DFT results

Formula & Space group & Case & Theory & Remark & Result & measured \\
\hline
Y2MoO6 & Ccce & - & hybrid DFT (HSE06) & - & calculated lowest direct band-gap energy E_dir 3.729 eV & - \\
hexagonal tantalum disilicide & - & uniaxial strain ε = +2% along [11-20] & HSEsol & - & calculated band gap E_g 0.00 eV & unstrained TaSi2 (P6422): band gap = 0 eV (a metal, no gap) \\
CoRuSb2Ti2 & #160 & - & SevenNet-0 (machine-learned potential) & - & minimum optical phonon frequency ω_min at the Γ point (imaginary modes negative) 66.06 cm-1 & - \\
Br2I4In2Ti & #12 & - & DFT (PBEsol) & - & calculated lowest direct band-gap energy E_dir 0.820 eV & - \\
InLuSr2Te4 & #10 & at 3 gigapascals & mBJ & - & R at 589 nm 30.09 %; optical constant n at 589 nm 3.303; 589 nm extinction coefficient 0.619; optical constant n at 193 nm 1.284; 193 nm extinction coefficient 2.170 & - \\
Sr2Pt3CdSb4 & P-4m2 & - & hybrid DFT (HSE06) & - & DOS within ~0.2 eV of E_F 0.221 states/eV per atom & - \\
corundum-type Mg4O9Ta2 & - & (0001) biaxial strain, ε = +1.5% & hybrid DFT (HSE06) & - & calculated band gap E_g 5.79 eV & - \\
PbPd & #62 & fixed PdSn cell & DFT (r2SCAN) & - & R at 589 nm 66.50 %; optical constant n at 589 nm 2.623; 589 nm extinction coefficient 4.266; optical constant n at 193 nm 1.080; 193 nm extinction coefficient 1.984 & - \\
AgAu2CuIn2 & #156 & - & DFT (LDA) & doubtful: it includes the strain energy of another functional's geometry & E_f -0.03 eV/atom & - \\
CoFe10Pd & #12 & uniaxial strain ε = +2% along [010] & hybrid DFT (HSE06) & - & DOS within ~0.4 eV of E_F 0.358 states/eV per atom; DOS spin polarization near E_F -41.21 %; largest local spin magnetic moment μ_spin 3.200 μB & - \\
AlCo2GaTa8 & #89 & (001) biaxial strain, ε = -3% & optB88-vdW & - & DOS within ~0.4 eV of E_F 0.786 states/eV per atom & - \\
Nb6PbTi & #38 & - & MACE-MPA-0 (machine-learned potential) & - & atomic volume 18.7 Å3/atom & - \\